{"compound": "tantalum chromium nitride (TaCrN2)", "space_group": "P-6m2", "system": "under 6 GPa pressure", "method": "MACE-MPA-0 (machine-learned potential)", "volume [Å³/atom]": 9.8}
{"compound": "MgCd2ZnO4", "space_group": "P3m1", "method": "MACE-MPA-0 (machine-learned potential)", "volume [Å³/atom]": 14.6}
{"compound": "rock-salt ScN", "space_group": "Fm-3m", "system": "+2% biaxial strain in the (001) plane", "method": "revTPSS", "volume [Å³/atom]": 11.9, "experimental value": "unstrained ScN (Fm-3m): volume 10.94 Å³/atom (diffraction)"}
{"compound": "InScN2", "space_group": "P3m1", "system": "at 3 GPa", "method": "MACE-MPA-0 (machine-learned potential)", "volume [Å³/atom]": 14.8}